First-principles data

BaCuAsS₄ (I-4)
functional: r2SCAN meta-GGA
n_o: 2.586
refractive index for light polarized along the c axis: 2.401

La₄Cu₄O₄SeS₃ (P4mm)
functional: r2SCAN meta-GGA
n_o: 2.667
refractive index for light polarized along the c axis: 2.464

MgTa₂O₆ (magnesium tantalate) (Pmn2₁)
functional: r2SCAN meta-GGA
refractive index for light polarized along the a axis: 2.218
n_b: 2.241
refractive index for light polarized along the c axis: 2.133
experiment: MgTa2O6 (P42/mnm): refractive index = 2.07 (in the basal plane, direct focusing in a polarizing microscope), refractive index = 2.18 (along c, direct focusing in a polarizing microscope)

MgCdS2 (P-4m2)
functional: r2SCAN meta-GGA
n_o: 2.133
refractive index for light polarized along the c axis: 2.119

ordered Cd₀.₆Zn₀.₄Te₀.₂Se₀.₈ (Imm2)
functional: r2SCAN and r2SCAN+rVV10
refractive index for light polarized along the a axis: 2.610
n_b: 2.647
refractive index for light polarized along the c axis: 2.598

Ga2SiS (I-42d)
functional: r2SCAN meta-GGA
n_o: 3.154
refractive index for light polarized along the c axis: 3.279

Ga₄B₆O₁₅ (R3)
functional: r2SCAN meta-GGA
n_o: 1.645
refractive index for light polarized along the c axis: 1.707

SrCaMgSbAs (Cmc2₁)
functional: r2SCAN and r2SCAN+rVV10
refractive index for light polarized along the a axis: 2.907
n_b: 2.898
refractive index for light polarized along the c axis: 2.850

KTbP₄O₁₂ (P2₁)
functional: r2SCAN meta-GGA
n_b: 1.598
n for E ∥ (θ = 48° from z, φ = 0° from x): 1.611
n for E ∥ (θ = 42° from z, φ = 180° from x): 1.617

HgBeSe₂ (I-42d)
functional: r2SCAN meta-GGA
n_o: 2.864
refractive index for light polarized along the c axis: 2.690

Ag₂HgSiSeS₃ (Cm)
functional: r2SCAN meta-GGA
n for E ∥ (θ = 3° from z, φ = 180° from x): 2.611
n_b: 2.684
n for E ∥ (θ = 87° from z, φ = 0° from x): 2.785

MoO₂F₂ (molybdenum difluoride dioxide) (Pmc2₁)
functional: r2SCAN and r2SCAN+rVV10
refractive index for light polarized along the a axis: 1.389
n_b: 1.681
refractive index for light polarized along the c axis: 1.705